First-principles data

PBE+D3 gives the (100) facet of rutile GeO₂ (13.3 Å slab) an ionization energy of 8.31 eV. GGA-PBEsol predicts that the (100) surface of WMo in Cmmm (9.5 Å film) (remark: doubtful: it includes the strain energy of another functional's geometry) has a surface energy of 4.01 J/m2. DFT-LDA gives a two-dimensional crystal of TiPBr in No. 156 (5 monolayers) (remark: doubtful) an electron affinity of 4.33 eV. GGA-PBEsol gives Ti₂SO₃ in No. 38 a formation energy of -2.57 eV/atom. GGA-PBEsol predicts that a (010)-cut slab of TiGeSi (~9 Å thick, indexed on the ordered crystal's axes) has a work function of 3.86 eV. GGA-PBE predicts that the (110) facet of hafnium niobium carbide HfNbC₂ in No. 123 (9.1 Å slab) has a surface energy of 1.44 J/m2. GGA-PBE gives the calcium magnesium rhodium oxide CaMgRh₄O₈ in No. 216 (remark: doubtful) a mean electronic relative permittivity of 7.069. GGA-PBEsol gives the cesium lithium chloride CsLi₂Cl₃ in No. 63 a computed band gap of 5.42 eV. revTPSS predicts that the (101̄1) facet of lithium tin nitride Li₂SnN₂ in No. 164 (7.6 Å slab) (remark: doubtful: it includes the strain energy of another functional's geometry) has a surface energy of 0.90 J/m2. r2SCAN meta-GGA gives Zr substituting for Hf (next to 4 C and 2 N) in TiHfCN in P4mm (12.5% Zr) a lattice constant a of 3.154 Å, a lattice constant c of 8.893 Å, a mean distance from the doped site to its 6 nearest neighbours of 2.261 Å and a change in volume per atom of 0.351 %. PBE+D3(BJ) predicts that ordered MoS₁.₅Se₀.₅ in No. 31 has a volume of 17.9 Å³/atom. GGA-PBEsol predicts that Al₅Ga₃C₂O₈ in No. 1 has an energy of mixing from Al4CO4 and Ga4CO4 in the Cmc21 structure of 2.102 meV/atom. rev-vdW-DF2 predicts that a sheet of Sc2Ge2S5 in P-3m1 (2 layers) has a cleavage energy of 0.29 J/m2. GGA-PBE predicts that the zirconium hafnium titanium oxide ZrHf₂TiO₈ in No. 21 has a formation energy of -3.40 eV/atom. optB88-vdW gives a two-dimensional crystal of titanium tin selenide TiSnSe₄ in No. 31 (4 monolayers) a work function of 5.94 eV. r2SCAN meta-GGA predicts that Au5CuSn6 in C2/m (remark: doubtful: it includes the strain energy of another functional's geometry) has a formation energy of -0.11 eV/atom. GGA-PBE predicts that the (112̄0) facet of indium gallium zinc oxide InGaZnO₄ in No. 160 (5.0 Å slab) has an ionization energy of 5.86 eV. GGA-PBE gives the (101̄0) facet of zirconium nitride ZrN in No. 194 (5.5 Å slab) (remark: doubtful: it includes the strain energy of another functional's geometry) a surface energy of 1.49 J/m2. HSE06@PBE gives the (100) facet of KO₃Cl in No. 62 (6.9 Å slab) a computed smallest direct gap of 6.957 eV. In the lab, bulk KO3Cl (P21/m) shows a band gap of 8.0 eV (reflection and photoemission yield spectra). PET-OMat-S (machine-learned potential) predicts that substitutional gallium on the tin site in zincblende Sn₀.₅Ge₀.₅ (1-in-16 replacement) has a substitution energy of -0.04 eV. GGA-PBE gives the scandium indium aluminum nitride ScInAlN₃ in No. 156 a shear modulus (Hill average) of 115.3 GPa, a Young's modulus (Hill average) of 289.5 GPa, an elastic constant C11 of 377.8 GPa, an elastic constant C12 of 127.2 GPa and an elastic constant C13 of 86.84 GPa. GGA-PBEsol gives the (101̄0) facet of Pt-Au compound PtAu in No. 166 (4.1 Å slab) a mean distance to the nearest neighbour of 2.694 Å, a distance between the film's outermost nuclei of 2.639 Å and a shortest distance between two atoms of 2.626 Å. DFT-LDA predicts that the (001) facet of C54-TiSi₂ (6.3 Å slab) has a computed band gap of 0.00 eV. Experimentally, bulk TiSi2 (face-centred orthorhombic, Fddd) has a band gap of 0 eV (a metal, no gap). r2SCAN meta-GGA gives Au2In2SnSb in Amm2 a formation energy of -0.14 eV/atom. GGA-PBEsol predicts that CsRbO2 in Imm2 (remark: without LO-TO splitting) has a highest zone-center phonon frequency of 833 cm-1. GGA-PBE gives the (11-20) surface of CdZnTe2 in R3m (9.0 Å film) a mean distance to the nearest neighbour of 2.688 Å, a distance between the film's outermost nuclei of 7.556 Å and a shortest distance between two atoms of 2.623 Å. GGA-PBE gives substitutional niobium on the zirconium site (site 2 of 2) in ordered Hf₀.₂₅Zr₀.₇₅O₂ in No. 25 (1-in-12 replacement) a net spin moment of the cell of 1 μB. PBE+D3(BJ) gives Tl₆Al₄Ga₂S₃Se₉ in No. 8 a mean distance from Ga to its 4 nearest neighbours of 2.600 Å and a mean distance from Al to its 4 nearest neighbours of 2.508 Å. DFT-LDA gives a neutral S vacancy in a sheet of Sn2SeS3 (36-atom cell, from the pure elements) (remark: doubtful: it includes the strain energy of another functional's geometry) a formation energy of 1.84 eV. PBE+D3 gives InOCl in No. 59 a hole mass (harmonic mean over directions) of 1.401 m_e. GGA-PBE predicts that the (110) facet of zincblende BP (6.4 Å slab) has a surface energy of 1.93 J/m2. PET-OMat-S (machine-learned potential) predicts that the (11-20) surface of In3GaAlSb5 in R3m (9.0 Å film) has a surface energy of 0.37 J/m2.